Task: estimate the r²SCAN result for CaPr2Ni2 (P-6m2, #187).
Answer: maximum phonon frequency ω_max at the Gamma point (no NAC) 276 cm-1, lowest optical phonon frequency 46 cm-1 and Ca vibrational wavenumber (in phase with its own images) 71 cm-1

Task: estimate the r²SCAN+rVV10 result for CsYMgS3 (Cmcm, #63).
Answer: maximum phonon frequency ω_max at the Gamma point (no NAC) 420 cm-1, wavenumber of the most intense infrared absorption band 193 cm-1, IR intensity ratio I_max/ΣI 26 %, integrated intensity of the strongest infrared band 570 km/mol per formula unit and volume-normalised total infrared band strength 12.89 km/mol per Å³

Q: What does r²SCAN+rVV10 give for ZnH2 (Cmce, #64) (remark: relaxed again to an a axis 10% shorter than its try's)?
A: The maximum phonon frequency ω_max at the Gamma point (no NAC) is 1602 cm-1.

Q: What does r²SCAN+rVV10 give for PbReO3F3 (R3)?
A: The maximum phonon frequency ω_max at the Gamma point (no NAC) is 998 cm-1, the position of the strongest Raman peak between 120 and 400 cm⁻¹ is 396 cm-1, the scattering efficiency S of the strongest band at Raman shifts from 120 to 400 cm⁻¹ is 160.6 10⁻⁹ per cm and steradian, the area of the dominant Raman band in the 120–400 cm⁻¹ window normalised to the whole-spectrum area is 19 % and the total Raman dS/dΩ (non-LO modes, 120–400 cm⁻¹) is 273.5 10⁻⁹ per cm and steradian.

Q: What does r²SCAN give for LaGaGeH (P3m1)?
A: The maximum phonon frequency ω_max at the Gamma point (no NAC) is 921 cm-1, the lowest optical phonon frequency is 107 cm-1 and the La vibrational wavenumber (in phase with its own images) is 89 cm-1.

Task: estimate the r²SCAN result for BaN4 (Pnma).
Answer: maximum phonon frequency ω_max at the Gamma point (no NAC) 2035 cm-1

Q: What does r²SCAN give for Y2Pd5Ga3 (Cmc21)?
A: The maximum phonon frequency ω_max at the Gamma point (no NAC) is 242 cm-1, the lowest optical phonon frequency is 46 cm-1 and the Y vibrational wavenumber (in phase with its own images) is 140 cm-1.

Q: What does r²SCAN+U give for Zn3Mn5O8 (P1, #1)?
A: The maximum phonon frequency ω_max at the Gamma point (no NAC) is 530 cm-1, the IR intensity ratio I_max/ΣI is 34 %, the integrated intensity of the strongest infrared band is 2790 km/mol per formula unit and the volume-normalised total infrared band strength is 40.01 km/mol per Å³.

Task: estimate the r²SCAN+U result for Cu3Ga2VO6 (Cmcm).
Answer: maximum phonon frequency ω_max at the Gamma point (no NAC) 759 cm-1, IR intensity ratio I_max/ΣI 30 %, integrated intensity of the strongest infrared band 1986 km/mol per formula unit, volume-normalised total infrared band strength 50.01 km/mol per Å³ and wavenumber of the most intense infrared absorption band 413 cm-1

Q: What does r²SCAN+U give for Nd2Mn2O7 (Fd-3m, #227)?
A: The maximum phonon frequency ω_max at the Gamma point (no NAC) is 631 cm-1, the IR intensity ratio I_max/ΣI is 46 %, the integrated intensity of the strongest infrared band is 6156 km/mol per formula unit, the volume-normalised total infrared band strength is 102.61 km/mol per Å³ and the wavenumber of the most intense infrared absorption band is 414 cm-1.

Task: estimate the r²SCAN result for KCrF3 (Pnma).
Answer: maximum phonon frequency ω_max at the Gamma point (no NAC) 517 cm-1

Q: What does r²SCAN give for Si2B2O7 (Pmn2_1, #31)?
A: The maximum phonon frequency ω_max at the Gamma point (no NAC) is 1363 cm-1, the relative contribution of the most intense infrared peak in the range 770–1250 cm⁻¹ to the total intensity of the whole spectrum is 20 %, the IIR of the most intense line in the range 770–1250 cm⁻¹ is 2053 km/mol per formula unit, the ΣI_IR/V (770–1250 cm⁻¹) is 46.94 km/mol per Å³ and the frequency of the strongest IR mode between 770 and 1250 cm⁻¹ is 1116 cm-1.

Task: estimate the r²SCAN result for Ca2(BO3)Cl (P21/c).
Answer: maximum phonon frequency ω_max at the Gamma point (no NAC) 1347 cm-1, relative contribution of the most intense infrared peak in the range 770–1250 cm⁻¹ to the total intensity of the whole spectrum 26 %, IIR of the most intense line in the range 770–1250 cm⁻¹ 1148 km/mol per formula unit, ΣI_IR/V (770–1250 cm⁻¹) 11.06 km/mol per Å³ and frequency of the strongest IR mode between 770 and 1250 cm⁻¹ 1200 cm-1

Task: estimate the r²SCAN result for TaNbO5 (P-1, #2).
Answer: maximum phonon frequency ω_max at the Gamma point (no NAC) 946 cm-1, scattering efficiency S of the strongest band at Raman shifts from 120 to 400 cm⁻¹ 280.0 10⁻⁹ per cm and steradian, area of the dominant Raman band in the 120–400 cm⁻¹ window normalised to the whole-spectrum area 6 % and total Raman dS/dΩ (non-LO modes, 120–400 cm⁻¹) 1422.2 10⁻⁹ per cm and steradian

Measurements on CuC2N3 (Cmcm) find a highest zone-centre phonon of 2294 cm⁻¹ (powder, Raman and infrared spectroscopy).
Task: estimate the r²SCAN+rVV10 result for CuC2N3 (Cmcm, #63).
Answer: maximum phonon frequency ω_max at the Gamma point (no NAC) 2397 cm-1, position of the strongest Raman peak between 120 and 400 cm⁻¹ 254 cm-1, scattering efficiency S of the strongest band at Raman shifts from 120 to 400 cm⁻¹ 1863.9 10⁻⁹ per cm and steradian, area of the dominant Raman band in the 120–400 cm⁻¹ window normalised to the whole-spectrum area 26 % and total Raman dS/dΩ (non-LO modes, 120–400 cm⁻¹) 2121.6 10⁻⁹ per cm and steradian

Task: estimate the r²SCAN+U result for Bi4Ti3O12 (R-3, #148).
Answer: maximum phonon frequency ω_max at the Gamma point (no NAC) 766 cm-1